Calculated properties

InPd4Sb3 (space group Imm2), (010) surface, 5.6 Å film; MS-B86bl (remark: doubtful: it includes the strain energy of another functional's geometry); surface energy: 1.1 J/m2
C15 TiCo2, Mg(Ti), substitution level 1/8; TPSS; density of states within about 0.4 eV of the Fermi level: 1.386 states/eV per atom
TaWMoSe6 (space group Cm, no. 8), neutral V(Se) (site 1 of 6), 27 atoms per supercell, pure elements as reference; DFT-LDA (remark: doubtful: it includes the strain energy of another functional's geometry); defect formation energy: 3.2 eV
TiSe (titanium monoselenide) (space group P-6m2, no. 187), (11-20) slab, film thickness 8.4 Å; HSE06 hybrid DFT (remark: doubtful: it includes the strain energy of another functional's geometry); surface energy: 1.2 J/m2
K2IrF6 (potassium hexafluoroiridate(IV)) (space group P-3m1, no. 164), Cs(K), substitution level 1/6; DFT-LDA; net spin moment of the cell: 3 μB; largest spin moment on one atom: 0.646 μB
Ba2BiTaO6 (space group R-3), W substituting for Ta, 1 in 4; r2SCAN-L (remark: doubtful: it includes the strain energy of another functional's geometry); substitution energy: 3.6 eV
YCuAs2 (space group I4/mmm, no. 139); DFT (PBEsol); volume: 18 Å³/atom; vs measured: YCuAs2 (P4/nmm): volume = 18.67 Å³/atom (293 K, diffraction)
PrCuSb2 (space group P4/nmm), (100) surface, 6.5 Å film; DFT (PBEsol); net moment: 0.5 μB/atom